Compound	Space group	Functional	Atomic volume [Å³/atom]	experimental value
α-MnMoO$_4$	-	r2SCAN meta-GGA	14.1	volume = 14.23 Å³/atom (diffraction)
hexagonal Bi2Ge2Te5	P-3m1	vdW-DF-cx	30.4	-
ZnAl$_5$	P4/mmm, no. 123	vdW-DF3-opt2	16.1	-
Cd$_2$GeO$_4$	R-3, no. 148	r2SCAN meta-GGA	14.9	Cd2GeO4 (Pnma): volume = 13.54 Å³/atom (diffraction)